DFT results

Formula	Space group	Theory	Result	expt.
RhTe6Br3	R-3c	DFT-HSE06	calculated E_g (direct) 1.90 eV	-
BNI	Aem2	DFT-HSE06	calculated E_g (direct) 1.50 eV; calculated band-gap energy (incl. SOC) 1.37 eV	-
FeOCl-type titanium nitride iodide	-	DFT-HSE06	calculated E_g (direct) 0.43 eV	-
cubic caesium tin bromide	Pm-3m	DFT-HSE06	calculated E_g (direct) 0.86 eV	-
silver palladium oxide (Ag2PdO2)	Cmmm	DFT-HSE06	calculated E_g (direct) 2.27 eV; calculated density 5.65 g/cm^3	-
cesium potassium gold phosphide (CsKAuP)	Ama2	DFT-HSE06	calculated E_g (direct) 1.66 eV	-
potassium lanthanum phosphide (K3LaP6)	R-3c	DFT-HSE06	calculated E_g (direct) 0.87 eV	-
CuMn2O4	Imma	DFT-r2SCAN	calculated E_g (direct) 0.41 eV	-
thallium silver hafnium selenide (TlAgHfSe3)	Cmcm	DFT-r2SCAN	calculated E_g (direct) 0.94 eV	-
CrSeS	C2/m	DFT-r2SCAN	calculated E_g (direct) 0.58 eV	-
SrNb2O6 (strontium metaniobate)	P63/mcm	DFT-HSE06	calculated E_g (direct) 5.26 eV	SrNb2O6 (P21/c): band gap = 4.18 eV (powder, UV-vis diffuse reflectance absorption edge)
lead tungsten oxide (Pb3WO6)	P21	DFT-PBE	calculated E_g (direct) 2.45 eV	-
K3BAs2	Immm	DFT-HSE06	calculated E_g (direct) 2.36 eV	-
BaHfS3	Pnma	DFT-HSE06	calculated E_g (direct) 2.06 eV	-
lutetium magnesium titanium oxide (Lu2MgTiO6)	P21/c	r2SCANh	calculated E_g (direct) 4.87 eV; calculated density 7.91 g/cm^3; energy above the lowest-energy combination of other phases -4 meV/atom	-
strontium thorium fluoride (SrThF6)	P-6m2	PBE0	calculated E_g (direct) 8.82 eV; calculated density 6.48 g/cm^3; energy above the lowest-energy combination of other phases 81 meV/atom	-